| compound | space group | case | experimental value | method | calculated band gap [eV] |
|---|---|---|---|---|---|
| wurtzite gallium phosphide(11-20) | P63mc | film 5.7 angstroms in thickness | GaP (wurtzite, P63mc): band gap = 2.13 eV (nanostructure, 4 K) | HSE06@PBE | 1.8 |